First-principles data

PBE+D3(BJ) run on In2Ga2SSe3 in P3m1, No. 156, -2% uniaxial strain along [11-20] finished: frequency of the lowest Γ-point optical mode (negative values denote imaginary frequencies) = 17.34 cm-1
SevenNet-0 (machine-learned potential) run on Y3Sc2GaN6 in Cm, No. 8 finished: frequency of the lowest Γ-point optical mode (negative values denote imaginary frequencies) = 47.34 cm-1
GGA-PBEsol run on dhcp Al in P63/mmc, +1% biaxial strain in the (0001) plane finished: frequency of the lowest Γ-point optical mode (negative values denote imaginary frequencies) = 87.65 cm-1
MACE-MPA-0 (machine-learned potential) run on rocksalt hafnium monocarbide in Fm-3m, No. 225, -3% uniaxial strain along [001], other dimensions held finished: frequency of the lowest Γ-point optical mode (negative values denote imaginary frequencies) = 390.8 cm-1
PET-MAD-S 1.6 (machine-learned potential) run on tetragonal lead titanium oxide in P4mm, No. 99, -0.8% biaxial strain in the (001) plane finished: frequency of the lowest Γ-point optical mode (negative values denote imaginary frequencies) = 97.63 cm-1
revPBE run on ordered Hf0.5Zr0.5N in P4/mmm, No. 123, on the lattice of HfTiN2 finished: frequency of the lowest Γ-point optical mode (negative values denote imaginary frequencies) = 184.3 cm-1
GGA-PBEsol run on 3R-copper indium oxide, +1% biaxial strain in the (10-10) plane, other dimensions held finished: frequency of the lowest Γ-point optical mode (negative values denote imaginary frequencies) = 124.7 cm-1
PET-MAD-S 1.6 (machine-learned potential) run on WNbO4 in Cmmm, +4.5% biaxial strain in the (001) plane, other dimensions held finished: frequency of the lowest Γ-point optical mode (negative values denote imaginary frequencies) = 152.3 cm-1
PET-OMat-S (machine-learned potential) run on TaW2Mo in F-43m finished: frequency of the lowest Γ-point optical mode (negative values denote imaginary frequencies) = 165.5 cm-1
rigid-ion Morse (force field) run on ordered Ge0.25Si0.75O2 in Cmmm, No. 65 finished: frequency of the lowest Γ-point optical mode (negative values denote imaginary frequencies) = 192.2 cm-1
GGA-PBEsol run on indium(II) selenide, isolated sheet finished: frequency of the lowest Γ-point optical mode (negative values denote imaginary frequencies) = 36.55 cm-1
GGA-PBE run on calcite-type magnesium carbonate finished: frequency of the lowest Γ-point optical mode (negative values denote imaginary frequencies) = 202.5 cm-1, mean clamped-ion dielectric constant = 2.740, direction-averaged n(0) = 1.655, birefringence Δn (ne − no) = -0.194 [experiment: refractive index = 1.634 (calcite type, geometric mean of ordinary (twice) and extraordinary indices), size of the birefringence = 0.202 (magnesite, single crystal, at 589 nm)]
MACE-MPA-0 (machine-learned potential) run on Hf2ZrNb2N5 in R-3m finished: frequency of the lowest Γ-point optical mode (negative values denote imaginary frequencies) = 71.99 cm-1
PET-OMat-S (machine-learned potential) run on zirconium oxide in P42/nmc, No. 137, -0.5% uniaxial strain along [110] finished: frequency of the lowest Γ-point optical mode (negative values denote imaginary frequencies) = 93.55 cm-1
MACE-MPA-0 (machine-learned potential) run on RuNiAl4 in R-3m, No. 166 finished: frequency of the lowest Γ-point optical mode (negative values denote imaginary frequencies) = 85.99 cm-1
GGA-PBE run on hexagonal lanthanum oxysulphide, +2.25% shear strain between [11-20] and [1-100] finished: frequency of the lowest Γ-point optical mode (negative values denote imaginary frequencies) = 98.90 cm-1, mean clamped-ion dielectric constant = 5.236, direction-averaged n(0) = 2.288 [experiment: unstrained La2O2S (P-3m1): electronic permittivity = 4.67; unstrained La2O2S (hexagonal, P-3m1): refractive index = 2.2 (single crystal)]
vdW-DF-C09 run on cubic rubidium cadmium trichloride in Pm-3m, No. 221 finished: frequency of the lowest Γ-point optical mode (negative values denote imaginary frequencies) = 38.44 cm-1
SevenNet-l3i5 (machine-learned potential) run on Mg4SSeTe2 in P4/mmm finished: frequency of the lowest Γ-point optical mode (negative values denote imaginary frequencies) = -101.7 cm-1
GGA-PBE run on Cu2ScAlO4 in C2/m finished: frequency of the lowest Γ-point optical mode (negative values denote imaginary frequencies) = 92.71 cm-1, mean clamped-ion dielectric constant = 5.794
PET-MAD-S 1.6 (machine-learned potential) run on InH2F in P4/mmm, No. 123 finished: frequency of the lowest Γ-point optical mode (negative values denote imaginary frequencies) = 79.92 cm-1
rev-vdW-DF2 run on 1T-cobalt ditelluride finished: frequency of the lowest Γ-point optical mode (negative values denote imaginary frequencies) = 109.9 cm-1
MACE-MPA-0 (machine-learned potential) run on NbZrGe2O8 in P-4m2, No. 115 finished: frequency of the lowest Γ-point optical mode (negative values denote imaginary frequencies) = -103.4 cm-1
MACE-MPA-0 (machine-learned potential) run on strontium metaplumbate in P3m1, No. 156 finished: frequency of the lowest Γ-point optical mode (negative values denote imaginary frequencies) = 79.89 cm-1
PET-OMAD-S (machine-learned potential) run on Y2Sc3N5 in R-3m finished: frequency of the lowest Γ-point optical mode (negative values denote imaginary frequencies) = 111.8 cm-1
GFN1-xTB (tight binding) run on wurtzite InAs in P63mc, +1.2% biaxial strain in the (11-20) plane finished: frequency of the lowest Γ-point optical mode (negative values denote imaginary frequencies) = 17.41 cm-1
GGA-PBE run on ordered Ga0.25Al0.75N in P-43m, No. 215 finished: frequency of the lowest Γ-point optical mode (negative values denote imaginary frequencies) = 241.6 cm-1
PET-OMat-S (machine-learned potential) run on Ti3Ag5 in P4/mmm, No. 123 finished: frequency of the lowest Γ-point optical mode (negative values denote imaginary frequencies) = 70.04 cm-1
PET-OMAD-S+D3(BJ) (machine-learned potential) run on InGaSeTe in R3m, No. 160, +1% biaxial strain in the (0001) plane finished: frequency of the lowest Γ-point optical mode (negative values denote imaginary frequencies) = 37.31 cm-1
PBE+D3(BJ) run on C in Fd-3m, +2% biaxial strain in the (001) plane finished: frequency of the lowest Γ-point optical mode (negative values denote imaginary frequencies) = 1254 cm-1
GGA-PBE run on K2CdSe2O6 in R-3m, No. 166, +0.5% biaxial strain in the (0001) plane finished: frequency of the lowest Γ-point optical mode (negative values denote imaginary frequencies) = -53.21 cm-1, mean clamped-ion dielectric constant = 3.147, direction-averaged n(0) = 1.774, birefringence Δn (ne − no) = -0.219
SevenNet-l3i5 (machine-learned potential) run on Zr2HfN3 in Immm, No. 71 finished: frequency of the lowest Γ-point optical mode (negative values denote imaginary frequencies) = 121.0 cm-1
rVV10 run on Mo2S2SeTe in P3m1, No. 156, +1% biaxial strain in the (0001) plane, other dimensions held finished: frequency of the lowest Γ-point optical mode (negative values denote imaginary frequencies) = 23.63 cm-1